Task: estimate the r2SCAN+rVV10 result for Ba3Pb2(BO3)3Cl (C2221).
Answer: calculated band gap 3.78 eV

Task: estimate the DFT (r2SCAN) result for tetragonal WMn2Ni9 (P4/mmm).
Answer: calculated band gap 0.00 eV

Q: What does hybrid DFT (HSE06) give for Cu2ZnSiTe4 (I-4)?
A: The calculated band gap is 1.26 eV.
Experiment gives Cu2ZnSiTe4 (tetragonal, I-42m) a band gap of 1.47 eV.

Q: What does DD-RSH-CAM give for triclinic Al2Si4O10(O2) (P-1)?
A: The calculated band gap is 9.62 eV.

Task: estimate the hybrid DFT (HSE06) result for monoclinic Sr3Al2O6 (C2/c).
Answer: calculated band gap 5.07 eV
In experiments on Sr3Al2O6 (Pa-3), the band gap is 6.3 eV.

Task: estimate the hybrid DFT (HSE06) result for monoclinic Sr2TmTaO6 (P21/c) (remark: 4f levels left out).
Answer: calculated band gap 5.51 eV

Task: estimate the hybrid DFT (HSE06) result for alpha-Na2UO4.
Answer: calculated band gap 3.84 eV

Task: estimate the hybrid DFT (HSE06) result for rhombohedral Sr3W2O9 (R-3c).
Answer: calculated band gap 4.94 eV

Q: What does hybrid DFT (HSE06) give for wurtz-stannite Ag2CdSiS4?
A: The calculated band gap is 2.23 eV.
In the lab, Ag2CdSiS4 (Pmn21) shows a band gap of 2.56 eV (powder, diffuse reflectance).

Q: What does HSEsol give for Cu8GeS6 (Pmn21)?
A: The calculated band gap is 1.82 eV.

Q: What does hybrid DFT (HSE06) give for RaF2 (Fm-3m)?
A: The calculated band gap is 7.96 eV.

Q: What does hybrid DFT (HSE06) give for orthorhombic LaMnSbO6 (Pna21)?
A: The calculated band gap is 3.13 eV.

Q: What does HSE06+D3 give for InSiS3 (P-31m)?
A: The calculated band gap is 2.15 eV.

Q: What does hybrid DFT (HSE06) give for monoclinic Ba3Si2As4 (C2/c)?
A: The calculated band gap is 1.35 eV.

Q: What does DD-RSH-CAM with spin-orbit coupling give for CuGa2AsS2 (I-4m2)?
A: The calculated band gap is 1.44 eV.

Q: What does DFT (r2SCAN) give for hexagonal SrIr6B4 (P6/mmm)?
A: The calculated band gap is 0.00 eV.

Task: estimate the hybrid DFT (HSE06) result for orthorhombic BaPbHf2O6 (Imm2).
Answer: calculated band gap 4.89 eV

Q: What does hybrid DFT (HSE06) give for orthorhombic Sc2ZrO5 (Pnma)?
A: The calculated band gap is 4.40 eV.

Q: What does r2SCAN+rVV10 give for monoclinic In2Si2O7 (C2/m)?
A: The calculated band gap is 3.63 eV.

Task: estimate the DFT (r2SCAN) result for orthorhombic CsLi2BS3 (Pnma).
Answer: calculated band gap 3.52 eV

Task: estimate the hybrid DFT (HSE06) result for Ga2GeO5 (P-1).
Answer: calculated band gap 4.62 eV

Q: What does hybrid DFT (HSE06) give for monoclinic P4Se5 (P21)?
A: The calculated band gap is 2.22 eV.

Task: estimate the G0W0 with spin-orbit coupling result for tetragonal Ga4Sb3As (I-42m).
Answer: calculated band gap 0.65 eV
When GaAs0.25Sb0.75 (alloy, F-43m) is measured, the band gap is 0.68 eV (polycrystal, 300 K, optical).

Task: estimate the r2SCANh result for orthorhombic BaTi4O9 (Pmmn).
Answer: calculated band gap 4.15 eV
Experiment gives BaTi4O9 (Pmmn) a band gap of 3.7 eV.

Q: What does hybrid DFT (HSE06) give for monoclinic Al2Se2S (Cc)?
A: The calculated band gap is 3.68 eV.

Q: What does DD-r2SCANH with spin-orbit coupling give for In3GaO6 (Ia-3)?
A: The calculated band gap is 3.73 eV.

Task: estimate the hybrid DFT (HSE06) result for rhombohedral AlSiP (R3m).
Answer: calculated band gap 1.75 eV

Q: What does evGW0 give for orthorhombic SnWO4 (Pnna)?
A: The calculated band gap is 2.80 eV.
Experiment gives it a band gap of 1.7 eV (α, orthorhombic).

Q: What does hybrid DFT (HSE06) give for CeTa2O6 (P4/mmm)?
A: The calculated band gap is 0.00 eV.

Q: What does hybrid DFT (HSE06) give for tetragonal Ga2SbP (P-4m2)?
A: The calculated band gap is 0.82 eV.

Task: estimate the hybrid DFT (HSE06) result for monoclinic ZnSb4O9 (P2/c).
Answer: calculated band gap 3.56 eV

Task: estimate the r2SCAN+rVV10 result for KLaS2 (R-3m).
Answer: calculated band gap 2.94 eV
Experimentally, KLaS2 (R-3m) has a band gap of 3.82 eV (doped, band edge in photoluminescence excitation).